rock-salt NaCl in Fm-3m, on the lattice of AgCl; DFT-HSE06; calculated smallest direct gap: 6.824 eV [expt.: unstrained NaCl (Fm-3m): band gap 9.1 eV]
K2La2Ti3O10 in I4/mmm, +0.8% equibiaxial strain in (110); DFT-PBE; lattice constant a: 3.916 Å; lattice constant c: 30.29 Å; density: 4.715 g/cm³; mean distance to the nearest neighbour: 2.084 Å; shortest distance from Ti to its first shell of neighbours: 1.763 Å; longest distance from Ti to its first shell of neighbours: 1.958 Å [expt.: unstrained K2La2Ti3O10 (Ruddlesden-Popper type, I4/mmm): a = 3.877, c = 29.824 Å]
CrFe4 in C2/m; MACE-MPA-0 (machine-learned potential); formation energy: 0.03 eV/atom
BiSbSeTe2, sheet; PBE0@PBE; ionization potential: 5.79 eV
SrAgAs in P63/mmc; CHGNet 0.3.0 (machine-learned potential); volume: 25.3 Å³/atom [expt.: volume 24.55 Å³/atom (diffraction)]
platinum disulfide, sheet; PET-OMAD-S (machine-learned potential) (remark: without LO-TO splitting); highest zone-center phonon: 329 cm-1
Ga3SeS2 in C2/m, -0.8% equibiaxial strain in (010); PBE+D3(BJ); longest distance from S to its first shell of neighbours: 2.357 Å; strain normal to the (010) plane: 0.318 %
RhCuAl2 in P4/mmm; DFT-PBE; lowest optical phonon at the zone centre (negative if imaginary): 123.6 cm⁻¹
HfZr3CN3 in Amm2, uniaxial strain ε = -2.4% along [001]; DFT-r2SCAN; density of states within about 0.2 eV of the Fermi level: 0.254 states/eV per atom; energy relative to the unstrained cell: 12.45 meV/atom; uniaxial stress, positive in tension: -14.35 GPa
Na4HgP2 in R-3m; PBE0@PBE; calculated band gap: 2.29 eV
V2Te3 in R-3; PET-OMat-S (machine-learned potential); formation energy: -0.31 eV/atom
SnGe3O8 in C2/m, -1% uniaxial strain along [001]; HSE06@PBE; calculated band gap: 3.43 eV
MgZn2O3 in Cm, Cm site ordering, fraction of unlike pairs = 44%; DFT-PBEsol; formation energy: -1.90 eV/atom
Y2In5N7 in R-3m; DFT (LDA) (remark: doubtful); hole mass (harmonic mean over directions): 0.416 m_e
lead scandium niobate in Amm2; DFT-r2SCAN (remark: doubtful); electron effective mass: 0.99 m_e
ZrNiGe2 in Pmn21; DFT-PBEsol; longest distance from Zr to its first shell of neighbours: 3.138 Å